Relaxed structures from a DFT study of Ca on Mo's site in MoTe2 (P63/mmc)

They can include metastable forms and reference structures, such as a clean host or a free molecule. Learned potentials proposed many of the starting structures, and made any amorphous part.

A periodic cell (CaMo37Te76), relaxed in r2SCAN+rVV10 with forces of up to 0.10 eV/Å left:
114
Lattice="-12.3977 -9.2029 0 -14.1688 6.1353 0 -7.0844 0 -14.1809" pbc="T T T"
Te -17.476 -8.317 -12.501
Te -19.491 -4.848 -12.507
Te -28.218 -2.1 -12.47
Te -17.701 -1.925 -12.478
Te -9.03 0.923 -12.489
Te -17.644 4.035 -12.451
Te -16.031 -5.163 -12.354
Te -26.536 -5.136 -12.436
Te -23.005 -5.127 -12.419
Te -24.763 -2.053 -12.424
Te -14.202 -2.081 -12.438
Te -10.696 -2.105 -12.431
Te -21.267 -1.953 -12.444
Te -26.606 0.997 -12.44
Te -23.052 1.048 -12.438
Te -15.941 1.023 -12.443
Te -12.467 0.994 -12.44
Te -19.505 1.068 -12.428
Te -21.262 4.121 -12.412
Mo -15.769 -7.31 -10.63
Ca -19.442 -7.136 -10.64
Mo -28.289 -4.113 -10.631
Mo -24.777 -4.107 -10.632
Mo -14.194 -4.114 -10.63
Mo -21.314 -3.964 -10.634
Mo -17.767 -3.872 -10.631
Mo -12.451 -1.051 -10.631
Mo -8.95 -1.074 -10.629
Mo -26.535 -1.039 -10.63
Mo -23.023 -0.977 -10.63
Mo -19.469 -0.971 -10.631
Mo -15.94 -1.011 -10.632
Mo -24.847 2 -10.629
Mo -17.697 2.031 -10.632
Mo -14.194 2.034 -10.631
Mo -10.718 2 -10.632
Mo -21.287 2.077 -10.63
Mo -19.394 4.999 -10.631
Te -16.031 -5.165 -8.907
Te -17.482 -8.314 -8.766
Te -23.004 -5.126 -8.848
Te -12.438 -5.139 -8.819
Te -19.489 -4.855 -8.763
Te -28.218 -2.1 -8.791
Te -24.762 -2.055 -8.837
Te -14.201 -2.079 -8.824
Te -10.696 -2.104 -8.829
Te -21.266 -1.957 -8.82
Te -17.701 -1.925 -8.786
Te -9.023 0.93 -8.78
Te -23.049 1.047 -8.821
Te -15.941 1.022 -8.822
Te -12.465 0.994 -8.823
Te -19.505 1.068 -8.834
Te -17.644 4.035 -8.812
Te -21.261 4.121 -8.848
Te -14.138 4.067 -8.827
Te -19.478 -7.158 -5.358
Te -15.928 -7.159 -5.34
Te -12.394 -7.158 -5.322
Te -24.797 -4.086 -5.336
Te -21.26 -4.083 -5.345
Te -17.704 -4.085 -5.348
Te -14.168 -4.092 -5.338
Te -10.63 -4.093 -5.334
Te -23.029 -1.023 -5.332
Te -19.483 -1.019 -5.34
Te -15.937 -1.019 -5.338
Te -12.397 -1.023 -5.341
Te -8.855 -1.028 -5.345
Te -5.311 -1.031 -5.343
Te -21.257 2.045 -5.34
Te -17.712 2.045 -5.336
Te -14.171 2.049 -5.338
Te -10.632 2.046 -5.348
Te -15.939 5.113 -5.331
Mo -19.481 -5.11 -3.558
Mo -8.855 1.024 -3.558
Mo -5.312 1.021 -3.555
Mo -14.168 -8.181 -3.53
Mo -23.026 -5.113 -3.547
Mo -15.941 -5.111 -3.545
Mo -12.399 -5.11 -3.531
Mo -8.856 -5.112 -3.54
Mo -24.793 -2.047 -3.528
Mo -21.252 -2.042 -3.542
Mo -17.71 -2.043 -3.546
Mo -14.17 -2.044 -3.544
Mo -10.627 -2.044 -3.544
Mo -7.085 -2.048 -3.543
Mo -19.485 1.024 -3.542
Mo -15.941 1.023 -3.54
Mo -12.401 1.023 -3.544
Mo -17.712 4.089 -3.539
Mo -14.169 4.089 -3.539
Te -21.25 -4.094 -1.754
Te -17.714 -4.092 -1.752
Te -8.853 -1.016 -1.755
Te -10.623 2.042 -1.755
Te -7.084 2.048 -1.762
Te -15.948 -7.155 -1.747
Te -12.395 -7.157 -1.729
Te -24.792 -4.099 -1.74
Te -14.176 -4.086 -1.743
Te -10.622 -4.084 -1.741
Te -7.087 -4.091 -1.742
Te -23.017 -1.021 -1.738
Te -19.478 -1.021 -1.748
Te -15.941 -1.022 -1.746
Te -12.398 -1.02 -1.748
Te -5.314 -1.019 -1.748
Te -17.713 2.044 -1.745
Te -14.169 2.046 -1.743
Te -15.941 5.107 -1.737

A periodic cell (CaMo37Te76, charge -1, net moment 3 μB), relaxed in r2SCAN+rVV10:
114
Lattice="-12.3977 -9.2029 0 -14.1688 6.1353 0 -7.0844 0 -14.1809" pbc="T T T"
Te -17.502 -8.29 -12.52
Te -19.48 -4.878 -12.519
Te -28.236 -2.083 -12.463
Te -10.707 -2.103 -12.462
Te -21.259 -1.936 -12.465
Te -17.705 -1.949 -12.471
Te -9.056 0.907 -12.52
Te -12.477 0.983 -12.468
Te -17.629 4.045 -12.469
Te -26.516 -5.124 -12.435
Te -22.966 -5.135 -12.388
Te -15.984 -5.142 -12.385
Te -14.202 -2.073 -12.433
Te -24.751 -2.046 -12.438
Te -26.587 0.998 -12.437
Te -15.938 1.028 -12.447
Te -23.037 1.062 -12.437
Te -19.487 1.072 -12.434
Te -21.252 4.149 -12.388
Ca -19.475 -7.156 -10.637
Mo -15.784 -7.248 -10.635
Mo -28.287 -4.115 -10.637
Mo -24.761 -4.086 -10.636
Mo -14.177 -4.11 -10.634
Mo -21.242 -3.909 -10.636
Mo -17.712 -3.913 -10.635
Mo -9.003 -1.103 -10.636
Mo -26.518 -1.044 -10.635
Mo -23.016 -0.971 -10.634
Mo -19.475 -0.967 -10.635
Mo -15.946 -0.998 -10.637
Mo -12.44 -1.044 -10.636
Mo -24.835 2.026 -10.634
Mo -17.686 2.045 -10.636
Mo -14.18 2.032 -10.637
Mo -10.77 1.958 -10.637
Mo -21.264 2.071 -10.635
Mo -19.331 5.033 -10.636
Te -22.966 -5.135 -8.886
Te -15.984 -5.143 -8.884
Te -21.252 4.149 -8.883
Te -17.503 -8.292 -8.753
Te -12.417 -5.139 -8.831
Te -19.479 -4.88 -8.754
Te -28.236 -2.085 -8.809
Te -14.201 -2.07 -8.839
Te -10.707 -2.1 -8.808
Te -24.751 -2.048 -8.833
Te -21.258 -1.938 -8.804
Te -17.703 -1.949 -8.801
Te -9.054 0.91 -8.754
Te -15.937 1.028 -8.828
Te -12.475 0.984 -8.805
Te -23.035 1.061 -8.831
Te -19.486 1.072 -8.837
Te -17.627 4.046 -8.805
Te -14.119 4.079 -8.838
Te -19.481 -7.157 -5.358
Te -15.931 -7.156 -5.342
Te -12.396 -7.158 -5.326
Te -24.794 -4.088 -5.34
Te -21.259 -4.085 -5.346
Te -17.704 -4.086 -5.348
Te -14.167 -4.09 -5.34
Te -10.63 -4.092 -5.337
Te -23.028 -1.023 -5.336
Te -19.482 -1.02 -5.342
Te -15.937 -1.02 -5.339
Te -12.399 -1.024 -5.34
Te -8.854 -1.03 -5.346
Te -5.313 -1.029 -5.346
Te -21.255 2.045 -5.344
Te -17.712 2.044 -5.34
Te -14.171 2.048 -5.34
Te -10.632 2.049 -5.347
Te -15.939 5.115 -5.337
Mo -19.48 -5.109 -3.557
Mo -8.857 1.022 -3.558
Mo -5.312 1.022 -3.556
Mo -14.17 -8.181 -3.533
Mo -23.026 -5.111 -3.543
Mo -15.939 -5.11 -3.545
Mo -12.398 -5.11 -3.533
Mo -8.855 -5.111 -3.545
Mo -24.793 -2.047 -3.533
Mo -21.253 -2.042 -3.545
Mo -17.71 -2.044 -3.546
Mo -14.17 -2.045 -3.543
Mo -10.627 -2.045 -3.545
Mo -7.084 -2.048 -3.545
Mo -19.484 1.024 -3.545
Mo -15.94 1.025 -3.543
Mo -12.4 1.024 -3.545
Mo -17.711 4.089 -3.544
Mo -14.167 4.09 -3.544
Te -21.248 -4.091 -1.753
Te -17.711 -4.092 -1.75
Te -8.853 -1.019 -1.755
Te -5.314 -1.02 -1.752
Te -10.624 2.042 -1.754
Te -7.084 2.047 -1.763
Te -15.948 -7.154 -1.748
Te -12.397 -7.158 -1.733
Te -24.795 -4.096 -1.741
Te -14.173 -4.088 -1.742
Te -10.621 -4.087 -1.743
Te -7.085 -4.092 -1.746
Te -23.019 -1.019 -1.743
Te -19.479 -1.021 -1.75
Te -15.941 -1.02 -1.748
Te -12.397 -1.021 -1.748
Te -17.712 2.045 -1.749
Te -14.168 2.047 -1.744
Te -15.939 5.107 -1.742

A periodic cell (CaMo37Te76, charge -4), relaxed in r2SCAN+rVV10:
114
Lattice="-12.3977 -9.2029 0 -14.1688 6.1353 0 -7.0844 0 -14.1809" pbc="T T T"
Te -17.529 -8.283 -12.529
Te -19.488 -4.902 -12.524
Te -28.263 -2.087 -12.454
Te -21.263 -1.96 -12.452
Te -17.716 -1.968 -12.458
Te -9.04 0.914 -12.524
Te -12.461 0.984 -12.457
Te -16 -5.15 -12.381
Te -26.521 -5.134 -12.431
Te -22.97 -5.145 -12.388
Te -24.757 -2.056 -12.43
Te -14.21 -2.078 -12.43
Te -10.699 -2.093 -12.447
Te -26.599 0.989 -12.432
Te -15.941 1.024 -12.447
Te -23.045 1.061 -12.431
Te -19.492 1.07 -12.43
Te -21.26 4.145 -12.391
Te -17.649 4.055 -12.449
Ca -19.478 -7.159 -10.636
Mo -15.807 -7.24 -10.636
Mo -28.284 -4.118 -10.637
Mo -24.766 -4.1 -10.636
Mo -14.191 -4.115 -10.635
Mo -21.259 -3.942 -10.638
Mo -17.716 -3.938 -10.636
Mo -26.529 -1.062 -10.635
Mo -8.976 -1.104 -10.636
Mo -23.018 -0.971 -10.635
Mo -19.482 -0.968 -10.637
Mo -15.954 -0.993 -10.638
Mo -12.449 -1.048 -10.636
Mo -24.852 2.023 -10.634
Mo -17.683 2.036 -10.638
Mo -14.187 2.019 -10.637
Mo -10.756 1.973 -10.636
Mo -21.266 2.072 -10.636
Mo -19.372 5.037 -10.637
Te -16.001 -5.151 -8.89
Te -22.969 -5.145 -8.886
Te -21.259 4.145 -8.882
Te -12.43 -5.149 -8.837
Te -19.486 -4.901 -8.75
Te -28.263 -2.089 -8.818
Te -24.757 -2.057 -8.84
Te -14.21 -2.076 -8.842
Te -10.699 -2.092 -8.823
Te -21.26 -1.963 -8.821
Te -17.715 -1.968 -8.818
Te -15.942 1.023 -8.829
Te -12.461 0.985 -8.816
Te -23.042 1.06 -8.839
Te -19.492 1.069 -8.843
Te -17.649 4.054 -8.826
Te -14.124 4.068 -8.842
Te -17.53 -8.286 -8.744
Te -9.04 0.915 -8.747
Te -19.48 -7.157 -5.361
Te -17.704 -4.087 -5.352
Te -8.854 -1.03 -5.351
Te -10.63 2.051 -5.353
Te -15.931 -7.154 -5.347
Te -12.397 -7.158 -5.329
Te -24.794 -4.087 -5.344
Te -21.26 -4.084 -5.349
Te -14.166 -4.09 -5.343
Te -10.632 -4.094 -5.34
Te -23.028 -1.023 -5.338
Te -19.483 -1.021 -5.345
Te -15.937 -1.022 -5.34
Te -12.399 -1.026 -5.345
Te -5.313 -1.028 -5.35
Te -21.255 2.044 -5.347
Te -17.713 2.045 -5.341
Te -14.17 2.048 -5.344
Te -15.94 5.115 -5.341
Mo -19.48 -5.106 -3.558
Mo -8.857 1.02 -3.56
Mo -5.311 1.021 -3.557
Mo -14.172 -8.182 -3.533
Mo -23.027 -5.11 -3.542
Mo -15.939 -5.108 -3.544
Mo -12.399 -5.109 -3.532
Mo -8.855 -5.112 -3.545
Mo -24.792 -2.048 -3.532
Mo -21.254 -2.042 -3.543
Mo -17.711 -2.046 -3.545
Mo -14.17 -2.047 -3.541
Mo -10.627 -2.046 -3.545
Mo -7.084 -2.049 -3.544
Mo -19.485 1.022 -3.544
Mo -15.94 1.025 -3.543
Mo -12.399 1.024 -3.549
Mo -17.712 4.09 -3.543
Mo -14.168 4.09 -3.545
Te -8.853 -1.019 -1.753
Te -10.623 2.042 -1.754
Te -7.084 2.047 -1.763
Te -15.948 -7.154 -1.744
Te -12.398 -7.159 -1.73
Te -24.795 -4.096 -1.735
Te -21.248 -4.092 -1.747
Te -17.711 -4.092 -1.744
Te -14.172 -4.088 -1.735
Te -10.621 -4.088 -1.738
Te -7.085 -4.092 -1.741
Te -23.02 -1.02 -1.737
Te -19.479 -1.023 -1.745
Te -15.941 -1.02 -1.745
Te -12.397 -1.019 -1.745
Te -5.314 -1.02 -1.747
Te -17.712 2.045 -1.746
Te -14.166 2.046 -1.742
Te -15.939 5.107 -1.738

A periodic cell (CaMo37Te76, charge -3, net moment 1 μB), relaxed in r2SCAN+rVV10:
114
Lattice="-12.3977 -9.2029 0 -14.1688 6.1353 0 -7.0844 0 -14.1809" pbc="T T T"
Te -17.516 -8.271 -12.508
Te -19.486 -4.872 -12.509
Te -28.231 -2.074 -12.465
Te -21.256 -1.932 -12.45
Te -17.704 -1.927 -12.467
Te -9.031 0.932 -12.531
Te -26.514 -5.118 -12.43
Te -22.974 -5.117 -12.396
Te -16.009 -5.14 -12.366
Te -14.197 -2.059 -12.43
Te -10.682 -2.07 -12.444
Te -24.747 -2.031 -12.431
Te -26.591 1.015 -12.438
Te -15.925 1.04 -12.449
Te -12.446 1.004 -12.449
Te -23.034 1.087 -12.434
Te -19.481 1.092 -12.428
Te -17.638 4.068 -12.448
Te -21.248 4.159 -12.401
Mo -15.785 -7.263 -10.635
Ca -19.495 -7.146 -10.636
Mo -28.274 -4.093 -10.636
Mo -24.76 -4.076 -10.636
Mo -14.184 -4.101 -10.635
Mo -21.271 -3.919 -10.636
Mo -17.739 -3.884 -10.635
Mo -8.951 -1.085 -10.634
Mo -26.521 -1.026 -10.636
Mo -15.939 -0.977 -10.635
Mo -12.435 -1.03 -10.635
Mo -23.011 -0.942 -10.636
Mo -19.472 -0.946 -10.635
Mo -24.844 2.042 -10.634
Mo -14.178 2.036 -10.635
Mo -10.736 2.008 -10.636
Mo -21.259 2.099 -10.635
Mo -17.666 2.052 -10.635
Mo -19.37 5.047 -10.635
Te -22.974 -5.117 -8.876
Te -16.008 -5.14 -8.904
Te -21.247 4.161 -8.868
Te -17.515 -8.272 -8.763
Te -12.423 -5.122 -8.831
Te -19.487 -4.872 -8.764
Te -28.229 -2.075 -8.805
Te -14.197 -2.06 -8.84
Te -10.684 -2.069 -8.824
Te -24.747 -2.031 -8.841
Te -21.256 -1.933 -8.82
Te -17.703 -1.927 -8.804
Te -15.926 1.04 -8.821
Te -12.446 1.004 -8.821
Te -23.033 1.086 -8.836
Te -19.482 1.092 -8.842
Te -17.636 4.068 -8.823
Te -14.116 4.086 -8.84
Te -9.031 0.934 -8.74
Te -19.479 -7.157 -5.361
Te -17.704 -4.086 -5.352
Te -8.854 -1.03 -5.351
Te -10.632 2.05 -5.351
Te -15.929 -7.156 -5.346
Te -12.395 -7.158 -5.327
Te -24.795 -4.085 -5.342
Te -21.26 -4.085 -5.349
Te -14.167 -4.091 -5.343
Te -10.631 -4.093 -5.339
Te -23.028 -1.023 -5.338
Te -19.482 -1.02 -5.345
Te -15.935 -1.02 -5.341
Te -12.398 -1.025 -5.345
Te -5.312 -1.028 -5.349
Te -21.255 2.044 -5.348
Te -17.712 2.045 -5.342
Te -14.169 2.049 -5.342
Te -15.938 5.116 -5.339
Mo -19.479 -5.108 -3.559
Mo -8.857 1.022 -3.561
Mo -5.31 1.022 -3.557
Mo -14.17 -8.182 -3.533
Mo -23.026 -5.112 -3.543
Mo -15.94 -5.11 -3.547
Mo -12.398 -5.109 -3.533
Mo -8.854 -5.112 -3.545
Mo -24.79 -2.047 -3.531
Mo -21.252 -2.043 -3.544
Mo -17.708 -2.045 -3.547
Mo -14.168 -2.046 -3.543
Mo -10.625 -2.045 -3.546
Mo -7.083 -2.049 -3.545
Mo -19.484 1.023 -3.544
Mo -15.939 1.025 -3.543
Mo -12.399 1.023 -3.547
Mo -17.711 4.09 -3.544
Mo -14.167 4.091 -3.544
Te -21.248 -4.093 -1.751
Te -8.852 -1.018 -1.755
Te -10.623 2.042 -1.753
Te -7.084 2.048 -1.764
Te -15.948 -7.154 -1.746
Te -12.396 -7.158 -1.731
Te -24.794 -4.096 -1.738
Te -17.713 -4.092 -1.749
Te -14.174 -4.088 -1.74
Te -10.622 -4.086 -1.741
Te -7.086 -4.091 -1.743
Te -23.018 -1.019 -1.738
Te -19.478 -1.022 -1.749
Te -15.94 -1.02 -1.746
Te -12.396 -1.021 -1.747
Te -5.315 -1.019 -1.749
Te -17.713 2.046 -1.747
Te -14.167 2.046 -1.743
Te -15.94 5.107 -1.739

A periodic cell (CaMo17Te36), relaxed in HSE06 with forces of up to 0.12 eV/Å left:
54
Lattice="10.6266 0 0 5.3133 9.2029 0 0 0 14.1809" pbc="T T T"
Te 1.986 0.873 1.686
Te 8.712 0.937 1.686
Te 5.348 0.999 1.704
Te 10.61 4.361 1.692
Te 8.916 7.19 1.663
Te 12.391 7.209 1.703
Te 7.113 4.087 1.803
Te 5.324 7.177 1.799
Te 3.487 4.058 1.852
Mo 6.996 2.002 3.55
Ca 10.655 2.066 3.534
Mo 5.333 5.12 3.548
Mo 12.352 5.305 3.549
Mo 7.229 8.028 3.542
Mo 14.094 8.12 3.547
Mo 10.645 8.194 3.549
Mo 3.68 1.907 3.552
Mo 8.797 5.318 3.551
Te 3.488 4.059 5.247
Te 7.112 4.086 5.295
Te 5.327 7.179 5.294
Te 1.981 0.876 5.395
Te 8.722 0.942 5.401
Te 5.353 0.995 5.395
Te 10.607 4.351 5.402
Te 8.91 7.195 5.433
Te 12.394 7.206 5.394
Te 3.556 2.052 8.861
Te 7.096 2.055 8.864
Te 10.641 2.053 8.861
Te 5.32 5.117 8.857
Te 8.862 5.12 8.864
Te 12.412 5.121 8.86
Te 7.094 8.185 8.867
Te 10.641 8.19 8.867
Te 14.183 8.187 8.862
Mo 1.79 1.032 10.635
Mo 5.33 1.037 10.633
Mo 8.873 1.035 10.633
Mo 3.558 4.1 10.632
Mo 7.094 4.103 10.633
Mo 10.643 4.104 10.632
Mo 5.327 7.162 10.632
Mo 8.87 7.168 10.633
Mo 12.417 7.167 10.632
Te 3.557 2.053 12.405
Te 7.097 2.054 12.403
Te 10.64 2.054 12.405
Te 5.32 5.116 12.408
Te 8.863 5.12 12.399
Te 12.413 5.121 12.403
Te 7.094 8.182 12.402
Te 10.642 8.188 12.399
Te 14.183 8.185 12.402

A periodic cell (CaMo17Te36, charge -1, net moment 1 μB), relaxed in HSE06:
54
Lattice="10.6266 0 0 5.3133 9.2029 0 0 0 14.1809" pbc="T T T"
Te 1.938 0.915 1.664
Te 8.703 0.935 1.658
Te 5.322 0.997 1.718
Te 10.617 4.302 1.665
Te 8.889 7.182 1.71
Te 12.379 7.184 1.714
Te 3.506 4.071 1.816
Te 7.111 4.082 1.807
Te 5.317 7.187 1.811
Mo 3.631 1.961 3.542
Mo 6.999 1.981 3.541
Ca 10.629 2.05 3.541
Mo 5.311 5.109 3.542
Mo 8.863 5.239 3.542
Mo 12.371 5.235 3.542
Mo 7.198 8.125 3.543
Mo 14.065 8.136 3.544
Mo 10.633 8.183 3.542
Te 3.506 4.07 5.268
Te 7.111 4.08 5.276
Te 5.318 7.186 5.275
Te 1.94 0.913 5.419
Te 8.704 0.934 5.425
Te 5.324 0.996 5.365
Te 10.618 4.299 5.42
Te 8.891 7.179 5.374
Te 12.378 7.18 5.37
Te 3.544 2.046 8.86
Te 7.083 2.046 8.861
Te 10.627 2.045 8.861
Te 5.311 5.112 8.856
Te 8.852 5.113 8.86
Te 12.399 5.113 8.859
Te 7.083 8.178 8.861
Te 10.626 8.181 8.863
Te 14.17 8.18 8.86
Mo 1.778 1.024 10.633
Mo 5.316 1.028 10.633
Mo 8.857 1.025 10.632
Mo 3.547 4.094 10.632
Mo 7.084 4.095 10.632
Mo 10.63 4.099 10.632
Mo 5.316 7.158 10.632
Mo 8.856 7.16 10.632
Mo 12.403 7.16 10.632
Te 3.543 2.046 12.406
Te 7.084 2.046 12.405
Te 10.627 2.046 12.403
Te 5.312 5.111 12.408
Te 8.852 5.113 12.403
Te 12.4 5.113 12.404
Te 7.083 8.177 12.404
Te 10.626 8.179 12.401
Te 14.169 8.179 12.403

A periodic cell (CaMo17Te36, charge -2), relaxed in HSE06:
54
Lattice="10.6266 0 0 5.3133 9.2029 0 0 0 14.1809" pbc="T T T"
Te 1.945 0.919 1.667
Te 8.716 0.939 1.678
Te 5.337 0.99 1.69
Te 10.617 4.308 1.651
Te 8.891 7.178 1.711
Te 12.381 7.192 1.703
Te 3.487 4.059 1.849
Te 7.103 4.074 1.807
Te 5.311 7.185 1.81
Mo 3.67 1.907 3.542
Mo 6.982 1.979 3.541
Ca 10.645 2.086 3.541
Mo 5.316 5.118 3.542
Mo 8.841 5.246 3.542
Mo 12.341 5.279 3.542
Mo 7.199 8.115 3.541
Mo 14.065 8.134 3.542
Mo 10.645 8.19 3.542
Te 3.487 4.059 5.235
Te 7.103 4.073 5.275
Te 5.312 7.185 5.274
Te 1.945 0.919 5.414
Te 8.717 0.938 5.406
Te 5.338 0.987 5.394
Te 10.616 4.305 5.433
Te 8.891 7.177 5.373
Te 12.381 7.19 5.38
Te 3.545 2.046 8.858
Te 7.083 2.046 8.86
Te 10.628 2.045 8.86
Te 5.31 5.112 8.854
Te 8.851 5.112 8.858
Te 12.4 5.112 8.856
Te 7.082 8.176 8.858
Te 10.625 8.181 8.862
Te 14.169 8.18 8.857
Mo 1.779 1.022 10.632
Mo 5.316 1.028 10.634
Mo 8.857 1.025 10.632
Mo 3.546 4.093 10.633
Mo 7.083 4.095 10.633
Mo 10.629 4.099 10.632
Mo 5.315 7.157 10.632
Mo 8.854 7.157 10.632
Mo 12.403 7.159 10.631
Te 3.543 2.045 12.409
Te 7.086 2.046 12.408
Te 10.628 2.045 12.405
Te 5.311 5.111 12.411
Te 8.851 5.112 12.406
Te 12.4 5.113 12.407
Te 7.082 8.176 12.407
Te 10.626 8.177 12.402
Te 14.169 8.178 12.405

A periodic cell (CaMo17Te36, charge -3, net moment 1 μB), relaxed in HSE06 with forces of up to 0.11 eV/Å left:
54
Lattice="10.6266 0 0 5.3133 9.2029 0 0 0 14.1809" pbc="T T T"
Te 1.929 0.917 1.645
Te 5.323 0.994 1.693
Te 8.721 0.951 1.688
Te 10.615 4.305 1.653
Te 8.885 7.193 1.716
Te 12.378 7.194 1.705
Te 7.12 4.072 1.82
Te 5.312 7.173 1.809
Te 3.489 4.059 1.85
Mo 3.657 1.911 3.543
Mo 6.982 1.957 3.54
Ca 10.675 2.073 3.541
Mo 5.328 5.107 3.542
Mo 8.865 5.26 3.542
Mo 12.347 5.276 3.541
Mo 7.182 8.108 3.542
Mo 14.072 8.122 3.544
Mo 10.638 8.207 3.542
Te 3.489 4.06 5.233
Te 7.121 4.07 5.261
Te 5.312 7.172 5.278
Te 1.93 0.917 5.438
Te 8.722 0.95 5.395
Te 5.325 0.993 5.39
Te 10.615 4.302 5.431
Te 8.886 7.191 5.368
Te 12.378 7.192 5.38
Te 5.311 5.111 8.849
Te 3.543 2.046 8.855
Te 7.083 2.045 8.857
Te 10.628 2.047 8.857
Te 8.85 5.112 8.854
Te 12.399 5.112 8.852
Te 7.08 8.176 8.854
Te 10.622 8.181 8.858
Te 14.169 8.182 8.853
Mo 1.779 1.022 10.631
Mo 5.315 1.028 10.634
Mo 8.858 1.026 10.632
Mo 3.547 4.095 10.632
Mo 7.082 4.095 10.633
Mo 10.629 4.101 10.633
Mo 5.316 7.155 10.632
Mo 8.852 7.158 10.632
Mo 12.403 7.159 10.63
Te 3.541 2.046 12.412
Te 7.085 2.044 12.411
Te 10.628 2.046 12.408
Te 5.311 5.11 12.415
Te 8.849 5.112 12.41
Te 12.4 5.114 12.409
Te 7.08 8.176 12.41
Te 10.625 8.176 12.406
Te 14.168 8.179 12.407

A periodic cell (CaMo17Te36, charge -4), relaxed in HSE06:
54
Lattice="10.6266 0 0 5.3133 9.2029 0 0 0 14.1809" pbc="T T T"
Te 1.923 0.915 1.661
Te 8.71 0.925 1.667
Te 5.323 0.988 1.722
Te 10.623 4.261 1.661
Te 12.385 7.168 1.728
Te 3.501 4.052 1.838
Te 7.103 4.067 1.81
Te 5.313 7.164 1.814
Te 8.874 7.157 1.764
Mo 3.63 1.936 3.546
Mo 6.987 1.986 3.542
Ca 10.629 2.031 3.545
Mo 5.313 5.098 3.545
Mo 8.861 5.177 3.544
Mo 12.358 5.218 3.544
Mo 7.151 8.128 3.546
Mo 14.086 8.104 3.549
Mo 10.643 8.178 3.545
Te 3.5 4.053 5.252
Te 7.104 4.066 5.274
Te 5.314 7.162 5.283
Te 8.875 7.156 5.327
Te 1.926 0.914 5.43
Te 8.711 0.924 5.424
Te 5.326 0.987 5.367
Te 10.622 4.256 5.429
Te 12.383 7.164 5.363
Te 5.311 5.099 8.848
Te 3.543 2.031 8.856
Te 7.082 2.031 8.858
Te 10.627 2.033 8.86
Te 8.85 5.098 8.855
Te 12.398 5.098 8.854
Te 7.08 8.16 8.853
Te 10.622 8.167 8.859
Te 14.169 8.167 8.853
Mo 1.78 1.006 10.634
Mo 5.314 1.016 10.639
Mo 8.856 1.01 10.636
Mo 3.548 4.081 10.636
Mo 7.081 4.082 10.636
Mo 10.627 4.089 10.638
Mo 5.315 7.14 10.636
Mo 8.851 7.143 10.636
Mo 12.403 7.144 10.633
Te 3.541 2.031 12.418
Te 7.085 2.031 12.419
Te 10.628 2.031 12.412
Te 5.312 5.097 12.424
Te 8.847 5.098 12.418
Te 12.4 5.1 12.416
Te 7.081 8.163 12.417
Te 10.624 8.162 12.413
Te 14.167 8.165 12.414

A periodic cell (CaMo17Te36, charge -4), relaxed in HSE06:
54
Lattice="10.6266 0 0 5.3133 9.2029 0 0 0 14.1809" pbc="T T T"
Te 1.915 0.906 1.653
Te 8.714 0.932 1.683
Te 5.313 0.974 1.696
Te 10.611 4.282 1.664
Te 8.877 7.184 1.717
Te 12.379 7.175 1.713
Te 3.494 4.043 1.849
Te 7.125 4.048 1.828
Te 5.309 7.152 1.808
Mo 3.651 1.899 3.546
Mo 6.977 1.924 3.544
Ca 10.654 2.046 3.544
Mo 5.327 5.09 3.545
Mo 8.871 5.255 3.545
Mo 12.351 5.252 3.545
Mo 7.171 8.093 3.546
Mo 14.075 8.111 3.546
Mo 10.63 8.188 3.545
Te 3.493 4.045 5.241
Te 7.125 4.047 5.26
Te 5.309 7.151 5.285
Te 1.914 0.906 5.437
Te 8.715 0.932 5.407
Te 5.314 0.973 5.394
Te 10.611 4.28 5.426
Te 8.879 7.181 5.373
Te 12.379 7.173 5.377
Te 3.541 2.035 8.866
Te 7.087 2.03 8.868
Te 10.626 2.037 8.869
Te 5.311 5.097 8.86
Te 8.848 5.093 8.859
Te 12.399 5.097 8.866
Te 7.079 8.159 8.875
Te 10.619 8.169 8.877
Te 14.166 8.166 8.861
Mo 1.773 1.016 10.635
Mo 5.32 1.028 10.637
Mo 8.863 1.009 10.635
Mo 3.546 4.084 10.636
Mo 7.083 4.079 10.636
Mo 10.627 4.092 10.637
Mo 5.301 7.137 10.636
Mo 8.857 7.123 10.636
Mo 12.405 7.139 10.634
Te 3.54 2.035 12.407
Te 7.089 2.029 12.405
Te 10.626 2.036 12.403
Te 5.311 5.096 12.412
Te 8.847 5.093 12.413
Te 12.401 5.098 12.405
Te 7.079 8.159 12.397
Te 10.622 8.165 12.395
Te 14.165 8.164 12.407

A periodic cell (CaMo17Te36), relaxed in HSE06 with forces of up to 0.15 eV/Å left:
54
Lattice="10.6266 0 0 5.3133 9.2029 0 0 0 14.1809" pbc="T T T"
Te 8.9 7.189 1.649
Te 1.952 0.881 1.67
Te 8.706 0.935 1.681
Te 5.318 0.995 1.714
Te 10.592 4.33 1.67
Te 12.372 7.181 1.714
Te 3.502 4.068 1.827
Te 7.118 4.088 1.805
Te 5.328 7.191 1.811
Mo 3.63 1.948 3.543
Mo 6.986 1.981 3.542
Ca 10.659 2.069 3.541
Mo 5.326 5.117 3.543
Mo 12.357 5.236 3.543
Mo 8.823 5.317 3.543
Mo 7.249 8.056 3.544
Mo 14.061 8.127 3.543
Mo 10.611 8.175 3.543
Te 3.503 4.067 5.259
Te 7.119 4.086 5.28
Te 5.328 7.191 5.277
Te 1.952 0.879 5.413
Te 8.708 0.936 5.402
Te 5.319 0.993 5.372
Te 10.594 4.324 5.416
Te 8.903 7.185 5.438
Te 12.373 7.179 5.372
Te 3.542 2.046 8.861
Te 7.082 2.046 8.861
Te 10.628 2.045 8.86
Te 5.309 5.111 8.855
Te 8.849 5.114 8.862
Te 12.399 5.112 8.859
Te 7.082 8.176 8.864
Te 10.626 8.181 8.863
Te 14.169 8.18 8.86
Mo 1.777 1.025 10.632
Mo 5.316 1.029 10.632
Mo 8.86 1.027 10.631
Mo 3.546 4.094 10.631
Mo 7.082 4.095 10.631
Mo 10.63 4.097 10.63
Mo 5.315 7.155 10.631
Mo 8.857 7.161 10.631
Mo 12.403 7.16 10.63
Te 3.542 2.046 12.403
Te 7.084 2.046 12.402
Te 10.627 2.046 12.402
Te 5.309 5.11 12.407
Te 8.85 5.113 12.399
Te 12.399 5.112 12.401
Te 7.082 8.175 12.4
Te 10.627 8.18 12.399
Te 14.169 8.178 12.401
